When AgCu2AlS4 (space group I-42m) is calculated with PET-OMat-S (machine-learned potential), the V/N is 20 Å³/atom.
When NaSrAs (P-62m) is measured, the volume is 27.04 Å³/atom (diffraction). We ran PET-MAD-S 1.6 (machine-learned potential) on NaSrAs (space group F4̄3m) and found that its V/N is 31 Å³/atom.
When Mg₂CdZn₃O₆ (space group P3m1) (-0.8% biaxial strain in the (10-10) plane) is calculated with DFT-PBEsol, the V/N is 10 Å³/atom.
In experiments on SiP (Cmc21), the volume is 20.64 Å³/atom (293 K, diffraction). We ran BEEF-vdW on SiP (space group R3̄m) and found that its V/N is 22 Å³/atom.
When K₂NaZnF₆ (space group I4/m) is calculated with DFT-PBEsol, the V/N is 14 Å³/atom.
We ran DFT (LDA) on Sc₂AlN₃ (space group P3̄m1) (-1.5% biaxial strain in the (0001) plane) and found that its V/N is 10 Å³/atom.
We ran DFT-r2SCAN on Ag₃CuCl₄ (space group I4̄2m) and found that its V/N is 25 Å³/atom.
We ran DFT-PBEsol on HgPb₂Sn₂Te₅ (space group Imm2) and found that its V/N is 31 Å³/atom.